DFT results

1. HgNaCsO<sub>2</sub> (I4mm): LAK calculated energy gap 1.95 eV
2. GaInN<sub>2</sub> (R-3m), P = 3 GPa: HSE12s calculated energy gap 1.98 eV [measured: In0.5Ga0.5N (alloy, wurtzite, P63mc): band gap = 1.75 eV (film, 295 K, optical absorption)]
3. wurtzite InP (P63mc), -1.5% biaxial strain in the (10-10) plane: r²SCAN0 calculated energy gap 2.42 eV [measured: InP (P63mc): band gap = 1.42 eV (nanostructure, 300 K, photoluminescence)]
4. TiSnGe2O8 (Imm2): HSEsol calculated energy gap 3.39 eV
5. Ca<sub>5</sub>SSe<sub>4</sub> (Immm): r²SCAN calculated energy gap 2.54 eV
6. RuPbTeO<sub>6</sub> (P312), (0001) in-plane biaxial strain of +2%, no out-of-plane cell relaxation: r²SCAN calculated energy gap 0.37 eV
7. NaGeAs (R3m), on the lattice of NaGeP: HSE06 calculated energy gap 1.08 eV
8. C15 Laves phase V<sub>2</sub>Ta, (111) in-plane biaxial strain of -0.8%: HSE06 calculated energy gap 0.00 eV [measured: unstrained V2Ta (C-15, Fd-3m): band gap = 0 eV (a metal, no gap)]
9. BiO<sub>2</sub> (C2/c), -0.8% strain applied along the [100] axis: DD-RSH-CAM calculated energy gap 2.90 eV [measured: unstrained BiO2 (monoclinic, C2/c): optical gap = 2.0 eV (powder, UV-Vis diffuse reflectance)]
10. Ag<sub>4</sub>S<sub>3</sub>O<sub>3</sub> (P1), (100) in-plane biaxial strain of +2%: GW (G0W0 from HSE06) (remark: doubtful) calculated energy gap 0.86 eV
11. IrMn (Pmma): HSE06 (remark: not the ground state; doubtful) calculated energy gap 0.00 eV
12. Cs2KRbPt2C4 (Cm): LDA calculated energy gap 1.17 eV